DFT results

Task: estimate the HSE06 result for cubic Cs₂Mg₂O₁₂S₃ (P2₁3).
Answer: calculated least direct gap 7.91 eV

Task: estimate the HSE06 result for monoclinic S₄Te₂W₃ (C2/c).
Answer: calculated least direct gap 1.62 eV and calculated band gap with spin-orbit coupling 1.33 eV

Q: What does HSE06 give for alpha-germanium(II) selenide (Pnma)?
A: The calculated least direct gap is 1.30 eV and the calculated band gap with spin-orbit coupling is 0.90 eV.
In the lab, GeSe (Pnma) shows a smallest direct gap of 1.15 eV (single crystal, room-temperature absorption) and a band gap of 1.08 eV (powder, optical reflectance).

Task: estimate the HSE06 result for tetragonal Ga₂SrTe₄ (I422).
Answer: calculated least direct gap 1.32 eV
When Ga2SrTe4 (I4/mcm) is measured, the band gap is 0.93 eV (powder, 295 K, diffuse reflectance).

Task: estimate the r2SCAN+rVV10 result for monoclinic RbSSe (C2/c).
Answer: calculated least direct gap 1.24 eV

Q: What does HSE06 give for hexagonal N₇Si₆ (P6/m)?
A: The calculated least direct gap is 4.07 eV.

Q: What does HSE06 give for rhombohedral Ca₃MoO₆ (R3)?
A: The calculated least direct gap is 4.17 eV.

Q: What does HSE06 give for triclinic Lu₃O₂₄SbSiV₇ (P1)?
A: The calculated least direct gap is 2.53 eV, the density is 5.73 g/cm³ and the energy above competing phases is 132 meV/atom.

Q: What does HSEsol give for orthorhombic SiC (carborundum) (Pnnm)?
A: The calculated least direct gap is 3.70 eV, the density is 3.23 g/cm³ and the energy above competing phases is 42 meV/atom.
When SiC (6H, P63mc) is measured, the density is 3.217 g/cm³ (X-ray). When SiC (cubic, F-43m) is measured, the smallest direct gap is 6.0 eV (300 K).

Q: What does HSE06 give for rhombohedral Al₃CoO₆ (R3)?
A: The calculated least direct gap is 4.82 eV.

Q: What does r2SCAN give for Tl2Ca2Te3 (R-3m)?
A: The calculated least direct gap is 1.79 eV.

Task: estimate the HSE06 result for orthorhombic BeO₉Si₄ (Ccc2).
Answer: calculated least direct gap 7.81 eV